rev-vdW-DF2 gives Sn3CdO4 (#8) an atomic volume of 16.5 Å³ per atom.
DFT-LDA predicts that palladium(II) selenide (PdSe) (#84) has a near-Fermi-level density of states (DOS, window half-width ≈ 0.4 eV) of 0.235 states/eV per atom.
AM05 gives tungsten (W) (#229) an atomic volume of 15.7 Å³ per atom. In experiments on it, the volume is 15.85 Å³/atom (298 K, diffraction).
SCAN predicts that K2TaBiO6 (#123) (at a pressure of 4 GPa) has a calculated VBM–CBM gap of 0.00 eV.
DFT (PBEsol) gives ZrNb3Al2C2 (P3m1) (at 6 GPa) an atomic volume of 14.4 Å³ per atom.
r2SCAN+rVV10 gives AgTaO3 (R-3c) a me* of 0.47 mₑ.
RPBE gives ordered Sn0.5Ge0.25Si0.25 (#8) (remark: doubtful: it includes the strain energy of another functional's geometry) a formation energy per atom of 0.10 eV atom⁻¹.
DFT (PBE) predicts that ordered Hf0.75Zr0.25O2 (#221) has a me* of 0.88 mₑ.
GW (G₀W₀@PBE) gives zinc-blende CdSe (F-43m) a calculated VBM–CBM gap of 1.27 eV. Experimentally, it has a band gap of 1.7 eV (sphalerite, 300 K, direct).
LAK gives zinc-blende aluminum arsenide ((001) in-plane biaxial strain of -2%) a strain energy of 7.676 meV/atom and an average in-plane stress (σxx + σyy)/2 (tensile > 0) of -2.657 GPa.
DFT-LDA predicts that stishovite (SiO2) (P42/mnm) has a shear modulus (VRH average) of 219.9 GPa, an aggregate Young's modulus Y (VRH) of 534.5 GPa, an elastic stiffness coefficient c11 of 450.8 GPa, an elastic stiffness coefficient c12 of 225.9 GPa and an elastic stiffness coefficient c13 of 192.4 GPa. Experimentally, it has a shear modulus of 220 GPa (ultrasonic sound velocities), a Young's modulus of 536.16 GPa (stishovite, 298 K, isotropic aggregate average from single-crystal elastic constants), a C11 of 453 GPa (stishovite (rutile structure), 298 K), a C12 of 211 GPa (stishovite (rutile structure), 298 K) and a C13 of 203 GPa (stishovite (rutile structure), 298 K).
DFT (PBEsol) gives Cd2HgS2Se (P3m1) a bulk elastic modulus of 58 GPa.